formula; symmetry; system; functional; remark; result; experiment
B1 Nb1 S1; R-3m, no. 166; -; r2SCAN+D3(BJ); -; "ρ 5.396 g/cc; average nearest-neighbor distance 2.244 angstrom; unit cell dimension a 3.193 angstrom; lattice constant c 28.40 angstrom; ⟨dNN⟩ (S site, 3-fold coordination) 2.462 angstrom"; -
2H-silicon; -; biaxially strained by -1.5% in the (10-10) plane; PET-OMAD-S (machine-learned potential); -; volume per atom 19.6 Å3/atom; unstrained Si (Fd-3m): volume = 20.02 Å³/atom (300 K, diffraction)
silicon ditelluride (SiTe2); P21/c, no. 14; -; HSEsol+SOC; -; calculated lowest direct band-gap energy E_dir 1.716 eV; -
Bi2 S6 Sr1; P-31m, no. 162; +1% uniaxial deformation along [1-100]; GGA-PBEsol; -; "density of states within about 0.2 eV of the Fermi energy 0.448 states/eV per atom; strain energy 0.151 meV per atom; σ_uniaxial (tensile > 0) 0.134 GPa"; -
Al1 Pd2 Pt1; Fmmm, no. 69; -; GGA-PBEsol; -; volume per atom 14.4 Å3/atom; -
ordered Mg0.4Zn0.6S0.8Se0.2; R3m, no. 160; -; r²SCAN; -; calculated lowest direct band-gap energy E_dir 2.443 eV; -
H6 Pd1 Pt1; R-3, no. 148; -; r²SCAN; -; "unit cell dimension a 4.530 angstrom; lattice constant c 11.52 angstrom; ρ 7.482 g/cc; average nearest-neighbor distance 1.681 angstrom; shortest Pd–X distance (X in the first shell) 1.722 angstrom; distance from palladium to the furthest atom in its first coordination sphere 1.722 angstrom"; -
Hf1 Nb1 Rh6; P4/mmm, no. 123; -; rev-vdW-DF2; doubtful: it includes the strain energy of another functional's geometry; formation energy from the elements -0.62 eV/atom; -
Mg1 Pb2 S1 Se2; Imm2, no. 44; -; LDA; -; electron effective mass m* 0.19 m0; -
ordered Sn0.5Ge0.25Si0.25; R3m, no. 160; biaxially strained by +3% in the (0001) plane; r²SCAN; -; "unit cell dimension a 4.420 angstrom; lattice constant c 20.77 angstrom; ρ 4.794 g/cc; average nearest-neighbor distance 2.636 angstrom; shortest Si–X distance (X in the first shell) 2.612 angstrom; distance from silicon to the furthest atom in its first coordination sphere 2.675 angstrom"; -
Mo3 Nb1 Ta2; Cmm2, no. 35; -; SevenNet-l3i5 (machine-learned potential); -; K0 219 GPa; -
Fe1 Ga1 Mn1 Pt1; F-43m, no. 216; -; r²SCAN; -; magnetization M 1.54 μ_B/atom; -
As2 Ba1 O8 Zr1; C2/m, no. 12; same cell size and shape as BaTiAs2O8; LDA; -; calculated lowest direct band-gap energy E_dir 3.825 eV; -
Cu3 Sb1 Se4; P-43m, no. 215; -; r2SCAN+D4; -; calculated VBM–CBM gap 0.00 eV; Cu3 Sb1 Se4 (I-42m): band gap = 0.31 eV (300 K, reported gaps scatter widely, probably defects, absorption)
Ag1 Rh1 Ru1 Zr1; F-43m, no. 216; -; PET-OMat-S (machine-learned potential); -; "Voigt–Reuss–Hill shear modulus 34.46 GPa; E_Hill 96.58 GPa; C11 172.6 GPa; C12 158.4 GPa; C44 83.96 GPa; isotropic Poisson ratio (VRH) 0.401"; -
ordered Hf0.5Zr0.5Ti4Mn; P-1, no. 2; -; AM05; doubtful: it includes the strain energy of another functional's geometry; formation energy from the elements -0.08 eV/atom; -
Cu2 La1 Mg2; I4/mmm, no. 139; -; MS2; -; density of states within about 0.2 eV of the Fermi energy 0.661 states/eV per atom; -
kesterite Ag2ZnSnTe4; -; biaxially strained by +0.75% in the (001) plane; HSEsol; -; calculated VBM–CBM gap 0.86 eV; -
B1 Cl2 O3 Rb1 Zn2; R32, no. 155; at a pressure of 3 GPa; HSE; -; calculated lowest direct band-gap energy E_dir 6.026 eV; -
Ag2HgGeTe4; I-4; +0.75% biaxial strain in the (001) plane; r²SCAN; without LO-TO splitting; highest optical phonon frequency at Γ 207 cm⁻¹; -
ordered LiMgSb0.5P0.5; P4mm, no. 99; -; GGA-PBEsol; -; calculated lowest direct band-gap energy E_dir 0.811 eV; -
Y2PdZnO6; R-3; -; r2SCAN+rVV10; -; formation energy from the elements -2.45 eV/atom; -
IrPt2Ag; Pmmm; -; vdW-DF-cx; -; "density of states within about 0.2 eV of the Fermi energy 1.245 states/eV per atom; Fermi-surface average of vF 2.647 10⁵ m/s; Voigt–Reuss–Hill shear modulus 81.20 GPa; E_Hill 218.8 GPa; isotropic Poisson ratio (VRH) 0.347; isotropic aggregate VP 4.298 km/s"; -
C1 Mo2 N3 Zr2; Cmmm, no. 65; -; GGA-PBEsol; -; formation energy from the elements -0.90 eV/atom; -
RbTlPb2Cl6; R3; -; r²SCAN; -; electron effective mass m* 1.03 m0; -
Ca2 I1 O6 Tl1; R3, no. 146; -; r²SCAN; -; "ρ 5.441 g/cc; average nearest-neighbor distance 2.040 angstrom; unit cell dimension a 5.779 angstrom; lattice constant c 16.06 angstrom; ⟨dNN⟩ (Ca site, 6-fold coordination) 2.396 angstrom"; -
Ta2Co; I4/mcm; -2% biaxial strain in the (110) plane; GGA-PBEsol; without LO-TO splitting; highest optical phonon frequency at Γ 355 cm⁻¹; -
Ba1 Ge2 Pt1 Sn1; I4mm, no. 107; -; r²SCAN; -; "ρ 8.425 g/cc; average nearest-neighbor distance 2.774 angstrom; unit cell dimension a 4.733 angstrom; lattice constant c 10.49 angstrom; ⟨dNN⟩ (Pt site, 5-fold coordination) 2.584 angstrom"; -
Ni1 Ti2 W1; Immm, no. 71; -; r²SCAN; -; "unit cell dimension a 4.346 angstrom; lattice parameter b 4.347 angstrom; lattice constant c 6.145 angstrom; ρ 9.678 g/cc; average nearest-neighbor distance 2.661 angstrom; average distance d_avg from Ni to the 8 nearest atoms 2.661 angstrom"; -
Ag10InSn; C2/m; -; GGA-PBEsol; -; "density of states within about 0.4 eV of the Fermi energy 0.274 states/eV per atom; Γ-point frequency of the computational cell's topmost phonon branch 169.2 cm⁻¹; mixing energy relative to Ag5Sn and Ag5In in the Cmmm structure -0.007 meV per atom"; -
diphosphorus triselenide (P2Se3); P-3m1, no. 164; -; r2SCAN-L; doubtful: the gap is so narrow that the bands may be inverted; harmonic mean of the directional hole effective masses 0.355 m0; -
alpha-AlF3; R-3c; -; LDA; -; "average electronic part of the relative permittivity 2.013; isotropically averaged refractive index n(λ → ∞) 1.419; linear birefringence (e-ray index minus o-ray index) 0.002"; refractive index = 1.385